{"compound": "monoclinic MgNiP₂O₇", "space_group": "C2", "method": "PBEsol+U", "remark": "without LO-TO splitting", "highest zone-center phonon [cm⁻¹]": 1110}
{"compound": "perovskite sodium magnesium hydride", "method": "r²SCAN", "remark": "without LO-TO splitting", "highest zone-center phonon [cm⁻¹]": 1491}
{"compound": "ZnTa2O6", "space_group": "P321", "method": "r²SCAN", "remark": "without LO-TO splitting", "highest zone-center phonon [cm⁻¹]": 887}
{"compound": "monoclinic Sr₂Fe(BO₃)₂", "space_group": "C2/m", "method": "r2SCAN+U", "remark": "has imaginary modes; without LO-TO splitting", "highest zone-center phonon [cm⁻¹]": 1269}
{"compound": "monoclinic Ge₃F₈", "space_group": "P2₁/c", "method": "r2SCAN+rVV10", "remark": "without LO-TO splitting", "highest zone-center phonon [cm⁻¹]": 650}
{"compound": "rhombohedral PbTiO₃ (lead(II) titanate)", "space_group": "R-3", "method": "r2SCAN+rVV10", "remark": "without LO-TO splitting", "highest zone-center phonon [cm⁻¹]": 696, "measured": "PbTiO3 (tetragonal perovskite, P4mm): highest zone-centre phonon 626.8 cm⁻¹ (ceramic, 300 K, unpolarised Raman)"}
{"compound": "orthorhombic DyMoB₄", "space_group": "Pbam", "method": "r²SCAN", "remark": "without LO-TO splitting", "highest zone-center phonon [cm⁻¹]": 875}
{"compound": "cubic rubidium trifluorocadmate", "space_group": "Pm-3m", "method": "r²SCAN", "remark": "without LO-TO splitting", "highest zone-center phonon [cm⁻¹]": 421}